Compound	Symmetry	System	experiment	Method	Remark	Result
SrCaMg2Cu4	P4/mmm	-2% uniaxial strain along [100]	-	PET-OMAD-S (machine-learned potential)	-	energy relative to the unstrained cell 0.781 meV/atom; uniaxial stress, positive in tension -0.603 GPa
Mn1 Se2	P-3m1, No. 164	up-up-down spin configuration	Mn1 Se2 (P-3m1): saturation moment per atom = 1.3 μB (monolayer, film, approximate, MBE-grown on GaSe-seeded GaAs)	HSE06	-	net moment 0.35 μB/atom
Ga1 In4 N6 Y1	P3, No. 143	-	-	LDA	-	calculated band gap 0.70 eV
C2H6Zn	P2_1/c, No. 14	6 GPa	-	PET-OMat-S+D3(BJ) (machine-learned potential)	-	lowest optical phonon at the zone centre (negative if imaginary) 77.20 cm⁻¹
Pd2 V1	Immm, No. 71	-2% biaxial strain parallel to (010)	-	r²SCAN	-	calculated band gap 0.00 eV
Cd1 S1 Se1 Sn1	P2/m, No. 10	-	-	LDA	-	volume 22.3 Å³/atom
Al2 Co1 Nb1 Ru2	Pmma, No. 51	-	-	HSE06	-	calculated band gap 0.00 eV
ordered Cu2Zn0.5Cd0.5SnS4	C2, No. 5	+1% biaxial strain parallel to (001)	-	HSE06	-	volume 21.1 Å³/atom
TaRhCoZn	F-43m	-	-	PET-OMat-S (machine-learned potential)	doubtful: the cell is unstable against strain in DFT	shear modulus (Hill average) 51.40 GPa; Young's modulus (Hill average) 141.9 GPa; elastic constant C11 221.5 GPa; elastic constant C12 184.9 GPa; elastic constant C44 99.40 GPa; Poisson's ratio (Hill average) 0.380
As2 Ba1 Cu4	R-3m, No. 166	-1.6% biaxial strain parallel to (0001)	-	PET-OMat-S (machine-learned potential)	-	energy relative to the unstrained cell 5.341 meV/atom; mean in-plane stress, positive in tension -2.856 GPa
ordered Mg0.25Zn0.75O	Pm, No. 6	ε_[001] = +1.5%, uniaxial	Mg0.25Zn0.75O (alloy, P63mc): band gap = 3.83 eV (film, optical absorption)	HSE06@PBE	-	calculated band gap 3.09 eV
Cu1 N2 Zr1	P3m1, No. 156	-	-	PET-MAD-S 1.6 (machine-learned potential)	-	elastic constant C44 36.68 GPa; Poisson's ratio (Hill average) 0.346; longitudinal speed of sound in a polycrystal 6.803 km/s; transverse speed of sound in a polycrystal 3.302 km/s; elastic Debye temperature 485.3 K